Simulation summary

With rev-vdW-DF2, we obtain for hcp Co a mean atomic volume of 10.6 Å3/atom. Experimentally, it has a volume of 11.08 Å³/atom (diffraction).

With B3LYP, we obtain for HgCl₂ [Pnma, orthorhombic] (remark: it relaxed far from the starting structure) a cell length a of 15.237 Å, a b-axis lattice constant of 6.901 Å and a c-axis length of 4.319 Å. In the lab, it shows a = 12.776, b = 5.986, c = 4.333 Å (on the paper's own axes).

With optB88-vdW, we obtain for LiOH [P4/nmm, tetragonal] a cell length a of 3.527 Å and a c-axis length of 4.278 Å. Experiment gives it a = 3.553, c = 4.348 Å (298 K, X-ray powder diffraction).

Calculations on zircon-type EuVO₄ with B3LYP yield a ΔE_f of -3.04 eV per atom.

With revPBE, we obtain for Ti₅Si₃ [P6₃/mcm, hexagonal] a mean atomic volume of 15.7 Å3/atom. In the lab, it shows a volume of 15.57 Å³/atom (diffraction).

With OFR2, we obtain for CuV2S4 [Fd-3m] a Cu spin magnetic moment m_s of 0.00 μ_B and a V spin magnetic moment m_s of 1.24 μ_B.

Calculations on CsAg₅Te₃ [P4₂/mnm, tetragonal] (using the r2SCAN-rVV10 relaxed structure) with PBE0 yield a computed electronic band gap of 1.15 eV.

Calculations on marcasite-type RuSb2 [Pnnm] with HSE06, corrected for spin-orbit coupling yield a computed smallest direct band-gap energy E_g,dir of 0.93 eV. When it is measured, the smallest direct gap is 0.79 eV (orthorhombic marcasite-type, single crystal, along c, infrared reflectivity).

Calculations on fluorite-type SrF₂ with vdW-DF3-opt2 yield a computed electronic band gap of 6.71 eV.

Calculations on Tl₃TaS₄ [I4̄3m, cubic] with BEEF-vdW yield a mean atomic volume of 31.4 Å3/atom. Experiment gives it a volume of 28.20 Å³/atom (diffraction).

With r2SCAN with independent particles and HSE06's gap, where absorption reaches 1 per μm, we obtain for Zn₃As₂ [P4₂/nmc, tetragonal] (at the r²SCAN equilibrium geometry) a computed optical band gap energy of 1.16 eV. Measurements on Zn3As2 (α) find a band gap of 0.93 eV (298 K).

With PBE+D3, we obtain for kagome CsTi₃Bi₅ a bulk elastic modulus of 33 GPa.

With HSE06+D3, we obtain for α-CaB₄O₇ a mean atomic volume of 9.7 Å3/atom.

Calculations on YAu₂ [I4/mmm, tetragonal] with DFT-r2SCAN yield a ΔE_f of -0.93 eV per atom. As measured, it has a formation enthalpy of -253.8 kJ/mol (high-temperature direct synthesis calorimetry).

With MS2, we obtain for Ba₆SbB₃S₁₂ [P2₁/c, monoclinic] a mean atomic volume of 25.8 Å3/atom. In the lab, it shows a volume of 25.59 Å³/atom (293 K, diffraction).

With LAK, we obtain for NiNb₂O₆ [Pbcn, orthorhombic] a ΔE_f of -2.68 eV per atom.